With a hybrid's calculation of manganese's light (HSE06 ΔSCF on r2SCAN+U's structure, scaled to measurement), we obtain for gamma0-Li2MgSiO4 an energy of Mn²⁺'s emission of 2.27 eV.
Calculations on BaZnF4 in Cmc21 with a hybrid's calculation of manganese's light (HSE06 ΔSCF on r2SCAN+U's structure, scaled to measurement) yield an energy of Mn²⁺'s emission of 1.90 eV.